Simulation summary

LDA run on Mg2NiSi (space group P63/mmc) finished: density of states within about 0.4 eV of the Fermi level = 0.303 states/eV per atom
HSE06+D3(BJ) run on Ga6Te4SeS (space group Cm), two-dimensional structure, 2L finished: theoretical smallest direct gap = 2.129 eV
GGA-PBEsol run on AuAsTe4(010) (space group C2/m), 6.3-Å-thick slab finished: surface energy = 0.34 J/m²
evGW0@r2SCAN run on ScAsS4 (space group I-4) finished: theoretical band gap = 3.24 eV
r²SCAN run on Bi2O2Te (space group I4/mmm), point defect Pd_Bi, site fraction 1/10 finished: substitution energy = 0.88 eV
GGA-PBEsol run on Hg2Zn3S4Se(100) (space group I-4m2), 3.9-Å-thick slab finished: surface energy = 0.30 J/m²
r2SCAN+D3(BJ)+SOC run on UReB3 (space group P6_3/mmc), point defect Zr_U, site fraction 1/12 (remark: doubtful: it includes the strain energy of another functional's geometry) finished: substitution energy = -0.02 eV
r²SCAN run on HfPd8Al2 (space group Immm) finished: lattice constant a = 4.024 Å, lattice constant b = 6.876 Å, lattice constant c = 12.25 Å, density = 10.62 g/cm³, mean distance to the nearest neighbour = 2.606 Å, shortest distance between two atoms = 2.531 Å
r2SCAN+rVV10 run on Ti4Al5 (space group I4/mmm), point defect He_i^×, 27-atom supercell, Al-rich conditions finished: formation energy = 2.40 eV
PET-OMAD-S (machine-learned potential) run on NaCdAs (space group F-43m), (110) surface, 9.2 Å film finished: surface energy = 0.36 J/m²
HSE06 run on MgPdGa, (10-10)-oriented film, ~8 Å thick, indexed on the ordered crystal's axes, outermost Ga replaced by Al finished: theoretical band gap = 0.00 eV
r²SCAN run on Ba2SrCaS4 (space group P2/m) finished: formation energy = -2.43 eV per atom
r²SCAN run on Ga2AlP3(100) (space group C2), 5.8-Å-thick slab finished: electron affinity = 4.93 eV
GGA-PBEsol run on CuIrS2, (11-20)-oriented film, thickness ≈ 14 Å, indices referred to the ordered cell finished: ionization energy = 5.20 eV
HSE06+D3(BJ) run on α-GaTe, point defect Hg_Ga (site 1 of 3), Hg doping level: 16.7% (remark: doubtful: the moment doesn't fit the electron count, so bands are partly filled on this k-mesh) finished: theoretical widest gap near the Fermi level = 0.824 eV, theoretical gap between filled and empty levels = 0.000 eV, net spin moment of the cell = 0.720 μB, largest spin moment on one atom = 0.185 μB; vs measured: undoped GaTe (monoclinic layered, C2/m): band gap 1.66 eV (photoluminescence)
r²SCAN run on Ga6AlP5As2 (space group Cm), neutral P vacancy (site 5 of 5), 42-atom cell finished: net spin moment of the cell = 1 μB, largest spin moment on one atom = 0.159 μB
r2SCAN+D3(BJ)-ATM run on TaVRh6 (space group P4/mmm), Hf substituting for Ta, 1 in 4 finished: substitution energy = -0.63 eV
MACE-MPA-0 (machine-learned potential) run on SnGeSe3 (space group P-31m), Bi substituting for Sn, 1 in 6 (remark: doubtful: it includes the strain energy of another functional's geometry) finished: substitution energy = -0.20 eV
r2SCAN+rVV10 run on Pd3As (space group P1), point defect H_i^×, 32-atom supercell, Pd-rich conditions (remark: doubtful: it includes the strain energy of another functional's geometry) finished: formation energy = 0.11 eV
PET-OMat-S (machine-learned potential) run on Al8P5As3 (space group Cm) finished: shear modulus (Hill average) = 44.09 GPa, Young's modulus (Hill average) = 110.8 GPa, Poisson's ratio (Hill average) = 0.257, Vickers hardness (empirical estimate) = 6.658 GPa
HSEsol+SOC run on RaZnPF (space group P4/nmm) finished: theoretical band gap = 0.96 eV
rev-vdW-DF2 run on Pb6SeS2Br6 (space group C2/m) (remark: doubtful: it relaxed to a cell whose proportions differ from the given one's by over 8%) finished: theoretical band gap = 1.41 eV
r²SCAN run on Mg3Cd3S5Te (space group Cm), point defect V_S^× (site 5 of 5), 36-atom simulation cell finished: mean outward shift of the defect site's first shell of neighbours = -0.232 Å, largest shift of a host atom = 0.613 Å
GGA-PBEsol run on FeNiB (space group Ima2) finished: formation energy = -0.29 eV per atom
r2SCAN+rVV10 run on cotunnite HfO2 (space group Pnma), point defect Au_Hf, site fraction 1/8 finished: substitution energy = 13.15 eV
HSE06 run on In3AsS3(010) (space group Cm), 4.0-Å-thick slab finished: theoretical band gap = 2.25 eV
HSE06 run on YSc3Cu4 (space group P4/mmm), neutral Sc vacancy (site 2 of 3), 32-atom cell finished: density of states within about 0.4 eV of the Fermi level = 0.581 states/eV per atom
SevenNet-0+D3(BJ) (machine-learned potential) run on MgOsO4(010) (space group Cmmm), 6.5-Å-thick slab finished: surface energy = 0.67 J/m²
r²SCAN run on RhSn4 (space group Ccce), (110) surface, 8.3 Å film finished: mean distance to the nearest neighbour = 2.664 Å, distance between the film's outermost nuclei = 7.331 Å, shortest distance between two atoms = 2.633 Å
GGA-PBEsol run on Rb2NaRhCl6(10-10) (space group P-3m1), 12.0-Å-thick slab finished: electron affinity = 3.45 eV
rVV10 run on rhombohedral As finished: volume = 23.7 Å³ per atom; vs measured: volume 21.52 Å³/atom (299 K, diffraction)
r²SCAN run on MnAu5Al (space group P4/mmm) finished: lattice constant a = 4.204 Å, lattice constant c = 6.991 Å